First-principles data

formula  space group  case  observed  method  remark  calculated band gap Eg [eV]
AgBa5Zn4  P4/mmm  -  -  DFT (PBEsol)  -  0.00
Ba3O9Ti2Zr  Pmm2  at 1.5 GPa  -  r2SCAN meta-GGA  -  2.59
Y4N2STe2  C2/m  +0.8% uniaxial strain along [001]  -  DFT (PBEsol)  -  0.61
C11H13ClN2O  P-1  -  -  B3PW91  -  4.55
BF5Pb  Pmn2_1  on the lattice of BaBF5  -  HSE06 hybrid DFT  -  6.94
GeO4Ti  I-4  on the lattice of SiGeO4  -  CAM-B3LYP  -  9.43
Ta3Nb  Cmcm  +1.12% shear strain between [001] and [100]  -  r2SCAN meta-GGA  -  0.00
Cs2CdSnTeSe3  P21  -  -  DFT (PBEsol)  -  1.46
CuNiRh6  C2/m  -  -  HSE06 hybrid DFT  -  0.00
Cu4P3S4  P-1  -1.6% biaxial strain in the (001) plane  -  HSE06 hybrid DFT  -  2.02
Pb3S4Sn  P-1  C2/m order with 42% unlike pairs  -  DFT-LDA  doubtful: the gap is so narrow that the bands may be crossed or inverted  0.02
Zn2Al3GaTe8  C2  -  -  PBEsol0  -  2.80
Cd7S5SeTe  R3m  -  -  HSE06 hybrid DFT  -  0.72
P2S3  Pnma  -  -  CAM-B3LYP  -  3.80
Se2Ti  R-3m  at 8 GPa  Se2Ti (1T, normal state (1x1x1), P-3m1) at ambient pressure: band gap = 0.07 eV (300 K, earlier equilibrium experiments)  HSE06+D3(BJ)  -  0.00
Pd8SeTe  C2  +1% biaxial strain in the (001) plane  -  HSE03  -  0.00